crystal; space group; case; theory; remark; result; measured
BiGeTe2; R-3m, no. 166; -; vdW-DF2; without LO-TO splitting; highest zone-center phonon 114 cm-1; -
ScAl2F9; P-3m1, no. 164; -; r²SCAN; -; "mean electronic relative permittivity 1.956; long-wavelength refractive index (mean over directions) 1.399; birefringence (extraordinary less ordinary index) 0.005"; -
Zr3HfCu2; P4/mmm; -; PET-OMat-S (machine-learned potential); -; bulk modulus 105 GPa; -
PdTeO4; C2/c; -; GGA-PBEsol; doubtful; static dielectric constant 12; -
KVI3; P6_3/mmc, no. 194; -; PBEsol+SOC; not the ground state; "largest spin moment on one atom 2.612 μB; largest orbital moment on one atom, in size 0.030 μB"; -
SrZnO2; Pnma, no. 62; under 8 GPa; r²SCAN; -; volume 13 Å³/atom; SrZnO2 (Pnma) at ambient pressure: volume = 13.90 Å³/atom (diffraction)
Mg2La3Ga; Cmmm, no. 65; -; GGA-PBEsol; -; bulk modulus 41 GPa; -
SrO2; Immm; -; DD-r2SCANH; -; theoretical band gap 6.0 eV; -
La2Ni3Si; P-6m2; -; LDA; -; formation energy -0.5 eV/atom; -
ZnCdHg2Te4; P-42m, no. 111; -; GGA-PBEsol; -; "shear modulus (Hill average) 15.55 GPa; Young's modulus (Hill average) 41.67 GPa; elastic constant C11 56.07 GPa; elastic constant C12 37.31 GPa; elastic constant C13 36.91 GPa; elastic constant C33 55.39 GPa"; -
LiSrAs; P-6m2; on the lattice of LiBaAs; GGA-PBEsol; doubtful; "mean electronic relative permittivity 9.986; long-wavelength refractive index (mean over directions) 3.160"; -
InGa2AlSb4; R3m, no. 160; -; HISS; -; theoretical band gap 0.8 eV; -
Cu2HgSnTeSe3; Cm, no. 8; -; HSE06; -; theoretical band gap 0.3 eV; -
Sc2HfZnN; P4/mmm, no. 123; -; r²SCAN; -; "density of states within about 0.2 eV of the Fermi level 0.362 states/eV per atom; Drude plasma energy (mean over directions) 3.260 eV; Drude plasma energy (in the basal plane) 2.916 eV; Drude plasma energy (along c) 3.857 eV; resistivity times mean free path, ρλ (mean over directions) 20.10 10⁻¹⁶ Ω m²; resistivity times mean free path, ρλ (in the basal plane) 24.17 10⁻¹⁶ Ω m²"; -
BaLaCuSe4; I4mm; -; HSE06; -; bulk modulus 60 GPa; -
beta-Ge3N4; P63/m; -; CAM-B3LYP; -; theoretical smallest direct gap 6.970 eV; -
BaMgGa3; I-4m2, no. 119; -; AM05; -; formation energy -0.4 eV/atom; -
anatase (TiO2); -; (100) biaxial strain, ε = +2%; r2SCAN0; -; theoretical smallest direct gap 5.026 eV; unstrained TiO2 (anatase, I41/amd): smallest direct gap = 3.5 eV
Mg4GeSiO8; P3m1; -; HSE06; -; theoretical smallest direct gap 5.910 eV; -
CsKAu2F8; Imm2; -; HISS+SOC; -; theoretical smallest direct gap 5.958 eV; -
Hg4Se3Te; R3m; -; GGA-PBEsol; -; formation energy -0.2 eV/atom; -
Ba2ScNaO4; P4/mmm, no. 123; -; r²SCAN; doubtful; hole mass (harmonic mean over directions) 0.922 m_e; -
Ta2MoNi; P4/mmm, no. 123; -; GGA-PBEsol; -; volume 15 Å³/atom; -
SrAg5; P6/mmm, no. 191; -; PET-OMat-S (machine-learned potential); -; volume 22 Å³/atom; volume = 21.29 Å³/atom (diffraction)
Ca2SnSe2S; Imm2, no. 44; +2.25% equibiaxial strain in (001), other strain components zero; HSE06; -; theoretical band gap 1.9 eV; -
W2Cu3Zn; P4/mmm, no. 123; lattice fixed to that of W2Ir3Zn; LDA; -; density of states within about 0.2 eV of the Fermi level 0.435 states/eV per atom; -
TaNb2AlB8; P6/mmm; -; AM05; -; density of states within about 0.4 eV of the Fermi level 0.237 states/eV per atom; -
HF; Cmc2_1, no. 36; under 1 GPa; HSE06+D3; -; theoretical band gap 10.5 eV; -
InGaAlN3; P3m1, no. 156; (11-20) biaxial strain, ε = -2%; SCAN+rVV10; -; "energy relative to the unstrained cell 12.35 meV/atom; mean in-plane stress, positive in tension -7.862 GPa"; -
CoGe2; Fm-3m; -; optB88-vdW; -; lowest optical phonon at the zone centre (negative if imaginary) 165.8 cm⁻¹; -
cubic LaFeO3; -; -; GGA-PBEsol; "doubtful; without LO-TO splitting"; highest zone-center phonon 635 cm-1; LaFeO3 (Pnma): highest zone-centre phonon = 641.9 cm⁻¹ (powder, 80 K, Raman)
CaHgBr2; R-3m; -; r²SCAN; doubtful; electron effective mass 0.70 m_e; -